Computed values

ZnCdS<sub>2</sub> in #8 by HSEsol -> calculated VBM–CBM gap 2.49 eV
Zn<sub>4</sub>HgS<sub>5</sub> in #82 by Stillinger-Weber (force field) (remark: without LO-TO splitting) -> maximum zone-center phonon frequency (no LO-TO splitting) 463 cm-1
A15 Ta<sub>3</sub>Ge by r2SCAN -> mass density 15.00 g/cm3, mean distance to the closest neighbouring atom 2.649 Å, cell parameter a 5.146 Å, average distance from the Ta site to its 14 nearest neighbors 2.990 Å; vs observed: Ta3Ge (Fe3P type, I-4): density = 14.83 g/cm³ (X-ray density, X-ray powder diffraction)
CoIrScO<sub>6</sub> in #149, at the lattice parameters of LaIrCoO<sub>6</sub> by PBEsol -> softest optical mode frequency at q = 0 (negative if unstable) -221.8 cm-1
Al<sub>2</sub>NiMo in #225 by PBEsol -> resistivity ρ at 300 K 27.5 micro-ohm cm
CdAg<sub>2</sub>GeS<sub>2</sub>Te<sub>2</sub> in #42 by SCAN+rVV10 -> electronic density of states near the Fermi level (within about 0.2 eV) 0.059 states/eV per atom
BiInS<sub>2</sub> in #12 by PBEsol -> cell parameter a 16.92 Å, unit-cell parameter b 3.747 Å, unit-cell parameter c 6.463 Å, mass density 6.337 g/cm3, mean distance to the closest neighbouring atom 2.626 Å, lattice parameter β (conventional cell) 97.08 deg
TiSTe in #187, at the lattice parameters of MoSTe by HISS (remark: doubtful) -> magnetic moment 0.19 μ_B/atom
NbHfC<sub>2</sub> in #166, (11-20)-plane biaxial strain: +1% by PBEsol -> dimensionless electron–phonon coupling λ<sub>el</sub>-ph 0.568, average distance an electron travels between collisions at 300 K 5.559 nm
CuAuAgSbTe<sub>4</sub> in #16 by r2SCAN -> volume per atom 27.3 Å3/atom
anticotunnite Li<sub>2</sub>O, uniaxially strained by -0.5% along [010] by r2SCAN+D4 -> calculated VBM–CBM gap 6.71 eV; vs observed: unstrained Li2O (Fm-3m): band gap = 8.0 eV
PbSrLi<sub>2</sub>P<sub>2</sub> in #164 by r2SCAN -> photon energy at which the absorption coefficient reaches 10 μm⁻¹ 1.640 eV, optical reflectance for 589 nm light 49.55 %, n at 589 nm 4.832, extinction coefficient k at 589 nm 2.073, n at 193 nm 1.284, extinction coefficient k at 193 nm 1.747
Mg3NBi in Pm-3m by LDA -> calculated minimum vertical band gap 0.971 eV
Zn<sub>3</sub>CdS<sub>2</sub>Te<sub>2</sub> in #160 by SCAN0 -> calculated VBM–CBM gap 1.55 eV
Sn<sub>2</sub>O<sub>3</sub> in #14 by PBEsol -> static dielectric constant ε<sub>0</sub> 20.6
In in #139, uniaxially strained by -0.8% along [110] by optB86b-vdW -> electronic density of states near the Fermi level (within about 0.2 eV) 0.436 states/eV per atom, average Fermi velocity 15.28 10⁵ m/s, direction-averaged Drude plasma frequency 10.26 eV, product of resistivity and electron mean free path, averaged over directions 7.448 10⁻¹⁶ Ω m²; vs observed: unstrained In (I4/mmm): plasma energy = 10.9 eV (unrestricted Drude plus two-Lorentz fit)